trigonal Li$_2$TaO$_2$ [No. 164] by DFT-PBEsol => average DOS within approximately ±0.4 eV of the Fermi level 0.165 states/eV per atom
beta-Ga$_2$O$_3$(100) [No. 12], thickness t = 11.9 Å by DFT-PBE => EA 4.96 eV [experiment: electron affinity = 4 eV (single crystal, (100) face, photoemission spectroscopy)]
tetragonal Al$_4$P$_3$As [No. 115], neutral As vacancy, +1.5% biaxial strain in the (001) plane, 32-atom supercell by DFT (LDA) (remark: doubtful) => calculated largest gap near E$_F$ 0.958 eV
rhombohedral TiIrO$_3$ [No. 161] by revPBE => magnetic moment per atom 0.19 μ_B/atom